First-principles data

(110) tetragonal Al5Ni4Ru surface in No. 123, film thickness 4.1 Å by GAM => density of states within about 0.2 eV of the Fermi energy 0.668 states/eV per atom
ScAl4N5 in I-4m2, Sr substituting for Sc, 1 in 5 by HSE06 hybrid DFT => calculated largest energy gap near the Fermi level 2.778 eV, calculated E_LUMO − E_HOMO 0.259 eV, cell spin magnetic moment 1 Bohr magnetons, largest local magnetic moment (spin contribution) 0.156 Bohr magnetons; vs experiment: Al0.8Sc0.2N (alloy, P63mc): band gap 5.0 eV (film, absorption edge from spectroscopic ellipsometry)
(010) orthorhombic Hf5Zn surface in No. 65, film thickness 6.5 Å by r²SCAN+SOC (remark: doubtful: it includes the strain energy of another functional's geometry) => γ_surf 2.21 J m-2
Pt2GaSi in P21/m, neutral Si vacancy, 32-atom cell, from the pure elements by PET-MAD-S 1.6 (machine-learned potential) => ΔEf 2.00 eV
rhombohedral O6ScY3 in No. 148, In replacing Y (In_Y), 1 out of 12 by HSE06 hybrid DFT => ΔE_sub 5.64 eV
hexagonal Te2W in No. 187, 2D sheet, thickness 1 layer by rVV10 => E_vac − E_VBM 4.82 eV
LiMnAsO5 in P-1, neutral As-on-Mn antisite (site 1 of 2), 32-atom cell by WC => cell spin magnetic moment 4 Bohr magnetons, largest local magnetic moment (spin contribution) 3.015 Bohr magnetons
CdHg2Zn2Se5 in F222, Sb substituting for Se (next to 2 Hg and 2 Zn), 1 in 15 by PBEsol+D3(BJ) (remark: doubtful: it includes the strain energy of another functional's geometry) => ΔE_sub 1.96 eV
(001) orthorhombic Nb2Si6Ta surface in No. 21, film thickness 6.6 Å by r2SCAN meta-GGA => vacuum work function 4.08 eV
triclinic Cd2SSe3Sn in No. 1 by PET-OMAD-S (machine-learned potential) => polycrystalline shear modulus in the Voigt-Reuss-Hill approximation 15.04 GPa, Hill Young's modulus EH 38.50 GPa, largest normal-mode wavenumber at the simulation cell's Brillouin-zone center 315.0 cm⁻¹, E_mix (ref. Cd2SnSe4 and Cd2SnS4, both I-4) 1.457 meV/atom, Poisson's ratio (Voigt–Reuss–Hill average) 0.280, longitudinal wave velocity of the polycrystalline aggregate 3.022 km s⁻¹
(100) tetragonal La2S2ScTe2 surface in No. 139, film thickness 4.8 Å by GGA-PBEsol => vacuum work function 3.44 eV
trigonal Hf3S2SeTe3 in No. 157, 2D sheet, thickness 1 layer by rVV10 => density of states within about 0.2 eV of the Fermi energy 0.229 states/eV per atom
(001) orthorhombic MgRu6V5 surface in No. 71, film thickness 12.6 Å by r2SCAN meta-GGA => mean nearest-neighbour distance 2.525 Å, slab thickness d between the centres of the outermost atoms 10.78 Å, smallest interatomic separation 2.405 Å
trigonal PtTe2 in No. 164 by SG4 => volume 23.8 Å3/atom; vs experiment: volume 24.43 Å³/atom (diffraction)
monoclinic Pt2S2SeTe in No. 8 by r²SCAN+rVV10 => cell parameter a 12.41 Å, unit-cell parameter b 3.709 Å, c lattice constant 12.52 Å
β-Al2TiO5 in Cmcm, Zn substituting for Al, 1 in 12 by DFT-LDA (remark: doubtful: it includes the strain energy of another functional's geometry) => ΔE_sub 6.35 eV
tetragonal Cu2MnS4Sb in No. 121, neutral Sb monovacancy (V_Sb), 32 atoms per supercell by HSE06 hybrid DFT => cell spin magnetic moment 14.71 Bohr magnetons, largest local magnetic moment (spin contribution) 4.321 Bohr magnetons
Cl2HfS2, I replacing Cl (I_Cl) in a sheet, 1 out of 12 by r2SCAN meta-GGA => ΔE_sub 1.18 eV
monoclinic Al2AsGa2Sb3 in No. 8 by HSE06 hybrid DFT => volume 27.5 Å3/atom
triclinic Pb7S2Se2Te3 in No. 2 by GGA-PBEsol (remark: doubtful: it relaxed to a cell whose proportions differ from the given one's by over 8%) => conduction-band effective mass 0.12 m_e
Co6V7, (10-11)-oriented slab, t ≈ 8 Å, outermost Co atoms replaced with Fe by BEEF-vdW (remark: doubtful: the cells may differ in a second way, such as a distortion that only some of them made, so their differences needn't come from the stated change) => density of states within about 0.2 eV of the Fermi energy 1.388 states/eV per atom, spin polarisation in the vicinity of the Fermi level -5.14 %, largest local magnetic moment (spin contribution) 2.046 Bohr magnetons
hexagonal Co3MoRh3Ta in No. 187, neutral H interstitial (H_i), 24 atoms per supercell by HSE06 hybrid DFT => spin polarisation in the vicinity of the Fermi level -22.76 %, cell spin magnetic moment 14.47 Bohr magnetons, largest local magnetic moment (spin contribution) 1.861 Bohr magnetons
(100) tetragonal Ba2CuO6U surface in No. 87, film thickness 11.4 Å by GGA-PBEsol => γ_surf 0.95 J m-2
orthorhombic InN3ScY in No. 44 by GGA-PBEsol => calculated largest energy gap near the Fermi level 1.125 eV, calculated E_LUMO − E_HOMO 1.125 eV